Hf$_2$RuPb$_2$ (#139) / DFT-r2SCAN / average volume per atom: 23.2 A^3/atom
Lu₆PtCl₁₀ (P1̄, no. 2) / r2SCAN+rVV10 / average volume per atom: 26.1 A^3/atom
KNbTe2 (P63/mmc) / r2SCAN+rVV10 / average volume per atom: 27.9 A^3/atom
Ba$_2$PtCu$_2$ (#71) / DFT-r2SCAN / average volume per atom: 24.4 A^3/atom
Mg2Ti2Ru (I4/mmm) / SCAN / average volume per atom: 17.8 A^3/atom
Sr$_3$Ca$_4$Cd$_4$Sb$_4$Te$_5$ (#166) / r2SCAN+rVV10 / average volume per atom: 31.7 A^3/atom
ordered ZnSe$_{0.25}$S$_{0.75}$ (#215) / r2SCAN+rVV10 / average volume per atom: 20.1 A^3/atom
BaLaPdPt (#59) / r2SCAN+rVV10 / average volume per atom: 27.1 A^3/atom
Zn$_{15}$PdSn$_8$O$_{32}$ (#12) / r2SCANh / average volume per atom: 11.6 A^3/atom
NaAg$_2$Mg$_2$Ga$_3$S$_8$ (#3) / DFT-r2SCAN / average volume per atom: 22.2 A^3/atom
MoGeSi (Pnma) / DFT-r2SCAN / average volume per atom: 14.9 A^3/atom
PbMg$_{39}$O$_{40}$ (#2) / DFT-r2SCAN / average volume per atom: 9.5 A^3/atom
Ba$_5$Mo$_4$O$_{15}$ (#164) / DFT-r2SCAN / average volume per atom: 13.8 A^3/atom
KBiNiTeO6 (Pc) / r2SCANh / average volume per atom: 12.5 A^3/atom
Ti$_2$Fe$_3$Co$_8$Si$_3$ (#123) / DFT-r2SCAN / average volume per atom: 11.5 A^3/atom
Ni$_3$Ga$_2$Al (#187) / DFT-r2SCAN / average volume per atom: 13.8 A^3/atom
Ag15Cd4O20 (P4/m) / DFT-r2SCAN / average volume per atom: 12.8 A^3/atom
NaTi$_9$Ta$_4$NS$_{25}$ (#143) / DFT-r2SCAN / average volume per atom: 22.1 A^3/atom
CuV$_2$O$_6$ (#2) / r2SCAN+U+rVV10 / average volume per atom: 11.3 A^3/atom
Ge$_3$TeO$_9$ (#14) / DFT-r2SCAN / average volume per atom: 15.4 A^3/atom
ScGaS$_3$ (#158) / r2SCAN+rVV10 / average volume per atom: 21.9 A^3/atom
BaGeF$_6$ (#166) / DFT-r2SCAN / average volume per atom: 13.8 A^3/atom; vs measured: volume = 13.63 Å³/atom (diffraction)
La2C2N (C2/m) / r2SCAN+rVV10 / average volume per atom: 17.6 A^3/atom
MnTi$_3$O$_8$ (#115) / DFT-r2SCAN / average volume per atom: 11.1 A^3/atom
Ag3TaTe2Se2 (F-43m) / r2SCAN+rVV10 / average volume per atom: 30.6 A^3/atom
GaAl3Sb2As2 (P-4m2) / r2SCAN+rVV10 / average volume per atom: 25.6 A^3/atom
Y$_3$Pd (#62) / DFT-r2SCAN / average volume per atom: 28.3 A^3/atom
Th$_3$Te (#57) / DFT-PBEsol / average volume per atom: 30.9 A^3/atom
ScCuSn (#216) / DFT-r2SCAN / average volume per atom: 19.8 A^3/atom
PbBi$_5$O$_7$(NO$_3$)$_4$F (#1) / optB86b-vdW / average volume per atom: 13.0 A^3/atom
BaYSn$_2$Se (#129) / r2SCAN+rVV10 / average volume per atom: 30.2 A^3/atom
Al$_7$O$_9$N (#12) / DFT-r2SCAN / average volume per atom: 10.0 A^3/atom